Computed values

* Na2SeCl2Br4 (I4/m): r2SCAN+D4 volume per atom 27.5 A^3/atom
* BaPd3O4 (Cmmm): PET-OMat-S (machine-learned potential) volume per atom 17.1 A^3/atom
* La2Rh2PdSn3 (Amm2), +2% biaxial strain in the (001) plane: DFT (r2SCAN) volume per atom 24.0 A^3/atom
* Rb2KNbO4 (I-42m): SevenNet-0+D3(BJ) (machine-learned potential) volume per atom 23.2 A^3/atom
* BeCuGaSe3 (Cc), (001) plane strained biaxially by +0.5%: MACE-MPA-0 (machine-learned potential) volume per atom 21.0 A^3/atom
* TaW4 (I4/m): hybrid DFT (HSE06) volume per atom 16.2 A^3/atom
* Mn4AuC2As (P-6m2): hybrid DFT (HSE06) (remark: doubtful) volume per atom 13.3 A^3/atom
* Hf2InC MAX phase (P63/mmc): DFT (r2SCAN) volume per atom 17.5 A^3/atom
* Hf4Zr2FeAs2 (Amm2), -3% uniaxial strain along [010]: MACE-MPA-0 (machine-learned potential) volume per atom 18.7 A^3/atom
* C10H10Cl4N2Zn (P21/c): r2SCAN+D3(BJ)-ATM volume per atom 12.3 A^3/atom; vs experiment: volume = 12.59 Å³/atom (173 K, diffraction)
* ZrPdCuIn (F-43m): DFT (r2SCAN) volume per atom 17.1 A^3/atom
* tetragonal YOF (P4/nmm): PET-OMat-S (machine-learned potential) volume per atom 13.6 A^3/atom; vs experiment: YOF (R-3m): volume = 13.10 Å³/atom (diffraction)
* CrPt4Ni3 (I4/mmm), -1.2% strain applied along the [001] axis: PET-OMat-S (machine-learned potential) volume per atom 13.5 A^3/atom
* Na2MgHgF6 (R3), R3 order with 50% unlike pairs: DFT (PBEsol) volume per atom 13.1 A^3/atom
* Mn2CoPt (P4/mmm): PET-OMat-S (machine-learned potential) volume per atom 13.5 A^3/atom
* Nb2Co3Al3 (P4mm): DFT (PBEsol) volume per atom 13.5 A^3/atom
* B1 TaC, (111) plane strained biaxially by -3.6%: PET-OMat-S (machine-learned potential) volume per atom 10.7 A^3/atom; vs experiment: unstrained TaC (Fm-3m): volume = 11.04 Å³/atom (diffraction)
* ZrNb5C4 (P3m1): DFT (r2SCAN) volume per atom 13.8 A^3/atom
* Ta2Au2C (R-3m): vdW-DF-cx volume per atom 15.3 A^3/atom
* SrZnC2O6 (R-3): MACE-MPA-0 (machine-learned potential) volume per atom 12.1 A^3/atom
* ordered PbCd0.5Zn0.5Se2 (Pm), pressurized to 1 GPa: hybrid DFT (HSE06) volume per atom 30.9 A^3/atom
* Zr6SiAs2 (P-62m): hybrid DFT (HSE06) volume per atom 19.6 A^3/atom
* CaScSb2 (I4/mmm): PET-OMat-S (machine-learned potential) volume per atom 28.6 A^3/atom
* Cd2TaN3 (C2/m): DFT (r2SCAN) volume per atom 12.6 A^3/atom
* LaPtAu2 (C2/c), pressurized to 4.5 GPa: rMS-RPBEl volume per atom 20.6 A^3/atom
* ordered ZnSe0.125Te0.875 (R3m): MACE-MPA-0 (machine-learned potential) volume per atom 29.1 A^3/atom
* ordered MgSe0.125Te0.875 (Fmm2), (100) plane strained biaxially by -0.75%: hybrid DFT (HSE06) volume per atom 32.4 A^3/atom
* NbPt6Zn (P4/mmm): DFT (PBEsol) volume per atom 14.9 A^3/atom
* Fe2Pt3Ni2 (C2/m): EAM (force field) volume per atom 12.3 A^3/atom
* IrCoRhAl4 (Amm2), +1% biaxial strain in the (001) plane: r2SCAN+rVV10 volume per atom 14.2 A^3/atom
* TiTa2VS8 (P2/m): DFT (LDA) (remark: doubtful) volume per atom 17.2 A^3/atom
* ScTiZr6 (P-6m2): DFT (PBEsol) volume per atom 21.7 A^3/atom